DFT results

Compound & Space group & Case & experiment & Theory & Result \\
\hline
rhombohedral YGaO$_3$ & R32 & - & - & LDA & V/N 11.7 A^3/atom \\
monoclinic ordered Ta$_{0.5}$Nb$_{0.5}$MoAs$_2$ & Pm & -3.6% biaxial strain in the (001) plane & - & PBE & V/N 16.6 A^3/atom \\
marcasite-type RuP$_2$ & - & - & volume = 14.42 Å³/atom (diffraction) & r2SCAN+rVV10 & V/N 14.5 A^3/atom \\
trigonal HfZr$_2$O$_6$ & P$\bar{3}$m1 & at 2 GPa & - & HSE06@PBE & calculated E$_{gap}$ 5.42 eV \\